Calculated properties

Q: What does DFT-PBE give for Zr7Co6 intermetallic [R-3m]?
A: The formation energy is -0.3 eV per atom.

Task: estimate the DFT-PBEsol result for Zn3SSe2 [I-4m2] (uniaxially strained by -1% along [001]).
Answer: mean transverse strain 0.382 %

Task: estimate the DFT-PBEsol result for gadolinium ruthenium germanide (GdRu2Ge2) [I4/mmm] (same cell size and shape as GdFe2Ge2) (remark: doubtful).
Answer: net magnetic moment 1.4 μB per atom
As measured, unstrained GdRu2Ge2 (I4/mmm) has a saturation moment per atom of 1.4 μB (in a saturating field, 2 K, vibrating-sample magnetometry).

Q: What does DFT-r2SCAN give for Sn2CO6 [C222]?
A: The mean electron effective mass is 0.42 electron masses.

Task: estimate the GW (G₀W₀@PBE) result for CdZn3O4 [Cm].
Answer: calculated band gap 1.1 eV
Experimentally, CdZn3O4 (alloy, P63mc) has a band gap of 2.46 eV (film, near-band-edge luminescence).

Task: estimate the DFT-PBEsol result for Mg3S2Se [I-4m2].
Answer: formation energy -1.3 eV per atom

Task: estimate the HSE03 result for Al2Si2O7 [Fd-3m] (under an applied pressure of 6 GPa).
Answer: calculated band gap 5.3 eV

Task: estimate the DFT-PBE result for BiSeCl [Pnma] (at 6 GPa).
Answer: volume 26 Å³ per atom